Measurements on GaAsO4 (P3121) find a volume of 13.61 Å³/atom (173 K, diffraction). r²SCAN gives alpha-gallium(III) arsenate a cell volume per atom of 13.8 Å^3/atom.

GGA-PBEsol gives an arsenic atom occupying a sulfur lattice site (As_S) (site 1 of 2) in InPS₄ (space group C2) (under +0.75% of biaxial strain in the (100) plane, 25% As) an a-axis length of 8.033 angstrom, a b lattice parameter of 9.036 angstrom, a lattice constant c of 5.612 angstrom, a ⟨dNN⟩ at the dopant site of 2.309 angstrom and a ΔV/V (per-atom volumes) of -0.690 %.

MACE-MPA-0 (machine-learned potential) predicts that an aluminum atom occupying a zinc lattice site (Al_Zn) (next to 4 S) in Zn₅S₃Se₂ (space group I4̄m2) (1 in 25) has a ΔE_sub of -0.25 eV.

GGA-PBE gives TiTa₂VO₈ (space group P2/m) a formation energy of -2.77 eV per atom.

GGA-PBEsol predicts that the (100) surface of Mo2Ga5 (space group P4/mbm) (13.7 Å film) (remark: doubtful: it includes the strain energy of another functional's geometry) has a surface formation energy of 1.69 J/m2.

optB88-vdW predicts that the (001) face of HfNbN₂ (space group Pmmn) (15.8 Å film) (remark: doubtful: it includes the strain energy of another functional's geometry) has a surface formation energy of 2.48 J/m2.

optB86b-vdW predicts that a two-dimensional (2D) nanosheet of TiSnW₂S₄Se₄ (remark: doubtful: it includes the strain energy of another functional's geometry) has an enthalpy of mixing from the two-dimensional end members TiWS₂Se₂ and SnWS₂Se₂ of the same structure type of 41.92 meV atom⁻¹.

rVV10 predicts that a two-dimensional (2D) nanosheet of WMoO₆ (space group Amm2) (2 layers) has an average distance from each atom to its closest neighbor of 1.817 angstrom, a thickness between the outermost atoms of 13.68 angstrom and an average spacing between adjacent layers of 7.223 angstrom.

LDA gives a phosphorus atom occupying a germanium lattice site (P_Ge) (site 2 of 3) in SnGe (space group P3m1) (1 in 12) a ΔE_sub of 0.43 eV.

In experiments on Zr (P63/mmc), the work function is 4.05 eV (photoelectric measurement). SCAN predicts that the (0001) surface of alpha-Zr (space group P63/mmc) (15.4 Å film) has a vacuum work function of 4.32 eV.

Measurements on bulk RuSi (P213) find a band gap of 0.26 eV (electrical transport). GGA-PBE predicts that the (110) surface of CsCl-type RuSi (space group Pm-3m) (4.2 Å film) has a calculated VBM–CBM gap of 0.00 eV.

AM05 gives Na₂Mg₂SbP (space group Cm) a hole conductivity effective mass (directional harmonic mean) of 0.374 m_0.

LDA gives the (001) surface of GeSiN2O (space group P21) (9.6 Å film) (remark: doubtful: it includes the strain energy of another functional's geometry) a surface formation energy of 1.71 J/m2.

GGA-PBEsol gives a neutral Ga-on-As antisite (next to 3 Ga and 1 In) in InGa2SbAs2 (space group P3m1) (24-atom cell) an average DOS within approximately ±0.4 eV of the Fermi level of 0.235 states/eV per atom.

GGA-PBEsol predicts that the (001) face of Co₂GeSi (space group P2₁) (13.7 Å film) has a vacuum work function of 4.55 eV.

LDA gives an antimony atom occupying a tellurium lattice site (Sb_Te) in Sn₃Se₂Te (space group P3̄m1) (1 in 4) a ΔE_sub of 0.69 eV.

PET-OMat-S+D3(BJ) (machine-learned potential) gives CsRbSiBrI₅ (space group Imm2) a formation energy of -1.18 eV per atom.

r²SCAN predicts that a phosphorus atom occupying an oxygen lattice site (P_O) (next to 1 Hf and 2 Zr) in HfZr₂TiO₈ (space group Cmmm) (1 in 16) has an a-axis length of 7.139 angstrom, a b lattice parameter of 6.738 angstrom, a lattice constant c of 6.413 angstrom, a mean dopant–neighbour distance over the 3 closest atoms of 2.470 angstrom and a ΔV/V (per-atom volumes) of 5.866 %.

r²SCAN gives a neutral Sr interstitial in SrAl4O7 (space group C2/c) (24-atom cell, from the pure elements) (remark: doubtful: it includes the strain energy of another functional's geometry) a defect formation enthalpy ΔHf of 2.51 eV.

HSE predicts that a neutral selenium vacancy (V_Se) in a sheet of Hf₃SnSe₂S₆ (36-atom cell) has an ionization energy of 6.54 eV.

GGA-PBE gives the (112̄0) face of In₂PAs (space group R3m) (8.6 Å film) an average distance from each atom to its closest neighbor of 2.584 angstrom, a film thickness measured between the outermost atomic centers of 7.170 angstrom and a minimum distance between any two atoms of 2.550 angstrom.

HSE gives a two-dimensional (2D) nanosheet of HfZrS₄ (space group C2/m) (1 layer) an ionization energy of 6.94 eV.

vdW-DF-cx predicts that the (010) face of disilicon dinitride oxide (space group Cmc2₁) (8.3 Å film) (remark: doubtful: it includes the strain energy of another functional's geometry) has a surface formation energy of 2.36 J/m2.

r²SCAN gives the (112̄0) face of HfZrCN (space group R3m) (4.9 Å film) (remark: doubtful: it includes the strain energy of another functional's geometry) a surface formation energy of 3.47 J/m2.

Experimentally, GaP (P63mc) has a = 3.842, c = 6.335 Å (nanostructure, synchrotron X-ray diffraction). GGA-PBE gives wurtzite gallium monophosphide an a-axis length of 3.883 angstrom and a lattice constant c of 6.391 angstrom.

RPBE gives a neutral hafnium vacancy (V_Hf) in hafnium zirconate (space group Cmmm) (24-atom cell) a largest on-site spin moment of 0.462 μ_B.

LDA predicts that In₂SeS (space group R3m) (remark: doubtful: it includes the strain energy of another functional's geometry) has a mixing energy relative to InSe and InS in the R3m structure of 6.467 meV atom⁻¹.

HSEsol gives the (112̄0) face of InAlAsSb (space group P3m1) (10.8 Å film) a calculated direct band gap of 1.521 eV.

PET-OMat-S (machine-learned potential) gives the (001) face of B31 rhodium monogermanide (6.5 Å film) a surface formation energy of 1.36 J/m2.

LDA predicts that the (101̄0) face of KTlCl₂ (space group P3̄m1) (11.2 Å film) (remark: doubtful: it includes the strain energy of another functional's geometry) has a surface formation energy of 0.22 J/m2.

GGA-PBEsol gives the (100) surface of Cr2PAs (space group Pmn21) (4.7 Å film) (remark: doubtful) an average DOS within approximately ±0.2 eV of the Fermi level of 0.514 states/eV per atom.

WC gives InGaAsSb (space group R3m) an average DOS within approximately ±0.4 eV of the Fermi level of 0.103 states/eV per atom.